{"formula": "MgGeO2", "sg": "No. 99", "xc": "LDA", "mean atomic volume [Å^3/atom]": 14.3}
{"formula": "cubic STO", "case": "uniaxial [111] strain of +1.6%, laterally clamped", "xc": "PET-OMAD-S (machine-learned potential)", "E(ε) − E(0) [meV/atom]": 2.923, "stress along the uniaxial loading direction (positive for tension) [GPa]": 4.912}
{"formula": "HfSSe", "sg": "No. 12", "xc": "PBE+D3(BJ)", "shortest center-to-vertex distance in the Hf coordination polyhedron [Å]": 2.537, "first-shell Hf bond distance (max.) [Å]": 2.663}
{"formula": "tetragonal Ba-122", "xc": "PET-OMat-S (machine-learned potential)", "mean atomic volume [Å^3/atom]": 20.1, "observed": "volume 20.43 Å³/atom (293 K, diffraction)"}
{"formula": "Mn2FeCo", "sg": "No. 47", "case": "ε_biax = +0.5% in the (001) plane", "xc": "LDA", "mean atomic volume [Å^3/atom]": 10.5}
{"formula": "Mn2PbP2", "sg": "P63/mmc", "xc": "LDA", "total magnetic moment per atom [μB per atom]": 0.95}
{"formula": "cubic indium(III) nitride", "case": "uniaxial [110] strain of +3%, laterally clamped", "xc": "PET-OMat-S (machine-learned potential)", "lowest zone-center optical phonon frequency (negative if imaginary) [cm⁻¹]": 407.8}
{"formula": "WMo3SeTe7", "sg": "P3m1", "xc": "PBE", "calculated E_g [eV]": 0.47}